formula & symmetry & system & theory & remark & atomic volume [Å^3/atom] & measured \\
\hline
Ni$_4$MgSrO$_8$ & I$\bar{4}$m2 & no spin & DFT (PBEsol) & - & 12.3 & - \\
MoWV$_2$Te$_8$ & P3m1 & -1% biaxial strain in the (0001) plane & rev-vdW-DF2 & - & 24.9 & - \\
tetragonal TiSrO$_3$ & I4/mcm & - & SevenNet-0+D3(BJ) (machine-learned potential) & - & 12.0 & volume = 11.84 Å³/atom (diffraction) \\
Mo$_3$Ni & R$\bar{3}$m & - & PET-OMat-S (machine-learned potential) & - & 14.7 & - \\
Cr$_2$Ca$_2$O$_5$ & Pbam & -2% biaxial strain in the (001) plane & r2SCAN meta-GGA & not the ground state & 11.3 & - \\
MoNbC & P4/nmm & - & DFT (PBEsol) & - & 12.7 & - \\
LiNO3 & R-3c & - & MACE-MPA-0 (machine-learned potential) & - & 10.3 & - \\
Nb2AlN3 & P-6m2 & - & SevenNet-l3i5 (machine-learned potential) & - & 10.4 & - \\
cubic AlF$_3$ & - & -2% biaxial strain in the (001) plane & DFT-LDA & - & 11.0 & unstrained AlF3 (R-3c): volume = 10.92 Å³/atom (diffraction) \\
alpha-AlH$_3$ & - & -1.5% biaxial strain in the (10-10) plane & revPBE & - & 8.5 & unstrained AlH3 (Pnnm): volume = 9.52 Å³/atom (293 K, diffraction) \\
Hf4AuCu & C2/m & - & DFT (PBE) & - & 19.7 & - \\
SnFeCu$_2$S$_4$ & Fmm2 & +3% biaxial strain in the (100) plane & PET-OMat-S (machine-learned potential) & - & 20.7 & unstrained SnFeCu2S4 (P-42m): volume = 19.84 Å³/atom (diffraction) \\